We ran rev-vdW-DF2 on AgNi in P4/mmm, #123 (remark: doubtful: it includes the strain energy of another functional's geometry) and found that its formation energy is 0.28 eV/atom.
When β-tin Si in I41/amd (+1.5% uniaxial strain along [110]) is calculated with GFN1-xTB (tight binding), the lowest optical phonon at the zone centre (negative if imaginary) is 126.9 cm⁻¹.
When portlandite (CaH2O2) is calculated with rSCAN, the hole mass (harmonic mean over directions) is 1.314 m_e.
When rock-salt SnS in Fm-3m is calculated with r2SCAN, the volume is 24.5 Å³/atom. In the lab, it shows a volume of 24.39 Å³/atom (diffraction).
We ran r2SCAN+SOC on a two-dimensional (2D) nanosheet of S2SeTeZr2 (in-plane strain: +6%, biaxial) (remark: doubtful) and found that its electron affinity is 4.90 eV.
When AgAu2Ni in F-43m, #216 is calculated with PBEsol, the mean Fermi velocity is 5.941 10⁵ m/s.
We ran PET-MAD-S 1.6 (machine-learned potential) on CGe7 in P3m1, #156 (under biaxial strain of +1.6% in the (0001) plane) and found that its volume is 20.6 Å³/atom.
When InGa2AlAs4 in Pm is calculated with LDA, the formation energy is -0.33 eV/atom.